First-principles data

crystal & symmetry & system & method & remark & result & experimental value \\
\hline
LaMo$_{2}$Si$_{2}$C & P4/mmm & - & vdW-DF-cx & doubtful: it includes the strain energy of another functional's geometry & formation enthalpy -0.53 eV per atom & - \\
K$_{2}$Li$_{2}$HfS$_{4}$ & C2/m & - & HSE06 & - & Debye characteristic temperature from elastic data 317.1 K & - \\
TlFeCl$_{6}$ & R-3 & ↑↑↓ & BLYP & - & maximum local spin moment 3.719 μB; energy relative to the FM-initialized state -18.63 meV per Fe atom & - \\
rokühnite (H$_{4}$FeO$_{2}$Cl$_{2}$) & - & [001] axis strained uniaxially by +3% & r²SCAN & - & c-axis length 3.692 Å & H4FeO2Cl2 (C2/m): b = 8.548, c = 3.637 Å (X-ray diffraction, on the paper's own axes) \\
Nb3MoRu2 & P4/mmm & -0.75% uniaxial strain along [001] & PBEsol & - & reflectivity R(λ = 589 nm) 66.35 %; refractive index at a wavelength of 589 nm 4.186; 589 nm extinction coefficient 4.782; refractive index at a wavelength of 193 nm 0.915; 193 nm extinction coefficient 3.119 & - \\
In2Ga2SbTe3 & Imm2 & - & MS-PBEl & - & electronic density of states near the Fermi level (within about 0.2 eV) 0.334 states/eV per atom & - \\
Pb$_{2}$LiCuS$_{2}$F$_{2}$ & P-4m2 & - & HSE12 & - & calculated energy band gap 2.23 eV & - \\
Cu3Au-type PtCu$_{3}$ & - & [110] axis strained uniaxially by +3% & MEAM (force field) & - & total energy per atom referenced to zero strain 4.093 meV/atom; longitudinal stress in uniaxial tension (+) or compression (−) 3.225 GPa & - \\
C$_{14}$H$_{26}$PdO$_{6}$ & P-1 & - & rVV10 & - & G$_{VRH}$ 4.01 GPa; aggregate Young's modulus Y (VRH) 10.84 GPa; ν$_{H}$ 0.351 & - \\
TiNb3S8 & P-3m1 & -2% biaxial strain in the (0001) plane & rev-vdW-DF2 & - & electronic density of states near the Fermi level (within about 0.4 eV) 0.462 states/eV per atom; total energy per atom referenced to zero strain 10.30 meV/atom; avg. in-plane stress (+ = tension) -4.251 GPa & - \\
CaCoNiGe$_{2}$ & I-4m2 & - & PBEsol+SOC & - & electronic density of states near the Fermi level (within about 0.2 eV) 0.655 states/eV per atom; maximum local spin moment 0.542 μB; largest absolute orbital contribution to an atom's magnetic moment 0.043 μB & - \\
Pb$_{2}$GeBr$_{6}$ & R-3m & - & rev-vdW-DF2 & - & incompressibility 18 GPa & - \\
ordered AlAs$_{0.75}$Sb$_{0.25}$ & I-42m & - & r²SCAN & - & cell volume per atom 24.4 Å³ per atom & - \\
LaFCl2 & R3m & at 4 GPa & HSE06+D3 & - & lattice constant a 4.117 Å; c-axis length 17.50 Å; density 4.438 g/cm^3; avg. NN distance r$_{NN}$ 2.656 Å; smallest first-neighbour distance of lanthanum 2.377 Å; longest La–X distance (X = first-shell neighbor) 2.377 Å & - \\
Au$_{2}$CdGeS$_{4}$ & Pmn2$_{1}$ & - & HSE06 & doubtful & 589 nm extinction coefficient 0.000 & - \\
BaZrO3 & I4/mcm & - & evGW@r2SCAN & - & optical absorption threshold at 10 per micron 6.035 eV; reflectivity R(λ = 589 nm) 12.32 %; refractive index at a wavelength of 589 nm 2.082; 589 nm extinction coefficient 0.000; refractive index at a wavelength of 193 nm 2.748; 193 nm extinction coefficient 0.291 & - \\